DFT results

When SnSe2 (Fdd2) is calculated with r2SCAN+rVV10, the atomic volume is 34.1 Å3/atom. In experiments on SnSe2 (P-3m1), the volume is 25.73 Å³/atom (diffraction).

We ran r2SCAN, against HSE06's band edges on a titanium dopant on a silicon site (Ti(Si)) in wurtzite SiC and found that its acceptor charge transition level referenced to the VBM is 3.09 eV and its ionisation energy of the defect's deepest level with respect to the closer band edge is 0.08 eV.